Simulation summary

* KLaTi2O6 in Amm2: DFT (PBE) calculated bandgap 1.92 eV
* BaCaPd4As4 in I4/mmm: DFT (PBEsol) calculated bandgap 0.00 eV
* PbO, two-dimensional structure, ε<sub>biax</sub> = +3% in plane: DFT (PBE) calculated bandgap 2.17 eV
* SnGe in No. 186, -2.4% uniaxial deformation along [0001]: PW91 calculated bandgap 0.00 eV
* tetragonal BaTiO3 in P4mm: HSE06 hybrid DFT calculated bandgap 3.30 eV; vs observed: band gap = 3.3 eV (perovskite, approximate)
* CdCl2-type CoCl2 in R-3m, -2.25% biaxial strain in the (0001) plane: r2SCAN meta-GGA calculated bandgap 1.32 eV; vs observed: unstrained CoCl2 (R-3m): optical gap = 3.35 eV (single crystal, charge-transfer absorption edge)
* Ga<sub>2</sub>Al<sub>2</sub>N<sub>3</sub>P in No. 156: DFT (PBE) calculated bandgap 0.00 eV
* SbGaAl2N4 in Pm: r2SCAN meta-GGA calculated bandgap 0.19 eV
* GaAlS<sub>3</sub> in No. 167: HSE06@PBE calculated bandgap 2.16 eV
* GeSiN<sub>2</sub>O in No. 8, -1.2% uniaxial deformation along [001]: GLLB-SC calculated bandgap 5.92 eV
* VMoN<sub>2</sub> in No. 166: rev-vdW-DF2 (remark: doubtful) calculated bandgap 0.00 eV
* SbIn<sub>3</sub>O<sub>6</sub> in No. 146: DFT (PBE) calculated bandgap 1.40 eV
* TaMoN<sub>2</sub> in No. 25, using the TaNbN<sub>2</sub> cell parameters: DFT (PBEsol) calculated bandgap 0.00 eV
* wurtzite CdS, -0.8% uniaxial deformation along [11-20]: DFT (PBEsol) calculated bandgap 1.06 eV; vs observed: unstrained CdS (P63mc): band gap = 2.42 eV (bulk)
* WReS2Se2 in P-6m2, +1.5% biaxial strain in the (0001) plane: r2SCAN+rVV10 calculated bandgap 0.00 eV
* WAl<sub>4</sub> in No. 8, uniaxial ε_[001] = +1%, ε<sub>⊥</sub> = 0: r2SCAN meta-GGA calculated bandgap 0.00 eV
* ScNbSe<sub>4</sub> in No. 187, +2.4% biaxial strain parallel to (0001): optB86b-vdW calculated bandgap 0.00 eV
* YRu<sub>2</sub>P<sub>2</sub> in No. 139, -2% uniaxial deformation along [001]: LDA (VWN) calculated bandgap 0.00 eV
* TaVO<sub>5</sub> in No. 10, 15 GPa: DFT (PBEsol) calculated bandgap 1.22 eV
* Ta3SbO10 in P4mm, at 9 GPa: DFT (PBE) calculated bandgap 1.20 eV
* GeSi<sub>15</sub> in No. 38, +1% biaxial strain parallel to (010): PBE0@PBE calculated bandgap 1.74 eV
* γ-Co<sub>2</sub>SiO<sub>4</sub>, -3% biaxial strain parallel to (001): DFT (PBE) calculated bandgap 0.00 eV
* PtMoTe<sub>4</sub> in No. 10: rSCAN calculated bandgap 0.00 eV
* HfZrSe<sub>4</sub>, two-dimensional structure, ε<sub>biax</sub> = +1% in plane: HSE06@PBE calculated bandgap 1.32 eV